DFT results

In the lab, AlH3 (R-3c) shows an optical gap of 3.72 eV (powder, UV-vis diffuse reflectance absorption edge). When AlH3 (space group R-3c) is calculated with PBEsol, the calculated smallest direct gap is 2.433 eV.
As measured, unstrained CaO (NaCl structure, Fm-3m) has a smallest direct gap of 6.88 eV (2 K, at X). When lime (calcia) (uniaxially strained by +1.5% along [001]) is calculated with PBEsol, the calculated smallest direct gap is 3.908 eV.
We ran PBEsol on thortveitite-type indium disilicate and found that its calculated smallest direct gap is 2.846 eV.
In the lab, BaSe (Fm-3m) shows a smallest direct gap of 3.66 eV (NaCl structure, 2 K, at X). We ran LDA+SOC on rock-salt barium selenide and found that its calculated smallest direct gap is 1.899 eV.
Experimentally, unstrained SiC (cubic, F-43m) has a smallest direct gap of 6.0 eV (300 K). When wurtzite silicon carbide (+2% (0001) biaxial strain) is calculated with GW (G0W0@PBE), the calculated smallest direct gap is 4.702 eV.
In experiments on BN (hexagonal (layered), P63/mmc), the smallest direct gap is 6.42 eV (film, 300 K, photocurrent excitation spectroscopy). We ran HSE06@PBE on boron nitride (space group Fmm2) (-3% (010) biaxial strain) and found that its calculated smallest direct gap is 6.156 eV.
When calcium acetylide-I (uniaxially strained by -3% along [110]) is calculated with PBE0@PBE, the calculated smallest direct gap is 4.301 eV.
We ran HSE06@PBE on aurous sulfide (space group Pn-3m) and found that its calculated smallest direct gap is 2.686 eV.
In the lab, BaTiO3 (P4mm) shows a smallest direct gap of 3.05 eV (298 K, optical absorption). We ran HSE06 on rhombohedral barium titanium oxide (space group R3m) and found that its calculated smallest direct gap is 4.016 eV.
We ran PBEsol on rock-salt sodium hydride and found that its calculated smallest direct gap is 4.516 eV.
Experimentally, In0.5Ga0.5N (alloy, wurtzite, P63mc) has a band gap of 1.75 eV (film, 295 K, optical absorption). When InGaN2 (space group P-4m2) (-1% (110) biaxial strain) is calculated with r2SCAN, the calculated smallest direct gap is 0.671 eV.
Experiment gives AlN (P63mc) a band gap of 6.2 eV (2H, direct). When wurtzite aluminum nitride (space group P63mc) is calculated with PBEsol, the calculated smallest direct gap is 4.076 eV.
As measured, Al0.5In0.5P (alloy, F-43m) has a smallest direct gap of 2.69 eV (film, 5 K). When InAlP2 (space group P-4m2) (+0.8% biaxial strain in the (100) plane) is calculated with B3PW91, the calculated smallest direct gap is 2.827 eV.
We ran PBE on KYS2 (space group R-3m) (at 4 GPa) and found that its calculated smallest direct gap is 2.794 eV.
Experimentally, ZrO2 (monoclinic, P21/c) has a smallest direct gap of 5.3 eV (electron energy loss spectroscopy). We ran LDA on anatase-type zirconium oxide and found that its calculated smallest direct gap is 4.151 eV.
We ran AM05 on CaGeN2 (space group R-3m) and found that its calculated smallest direct gap is 1.687 eV.